[DFT (r2SCAN)] LaIrSi in P213, at 2 GPa: average volume per atom = 21.6 Å3/atom; vs observed: LaIrSi (P213) at ambient pressure: volume 21.47 Å³/atom (diffraction)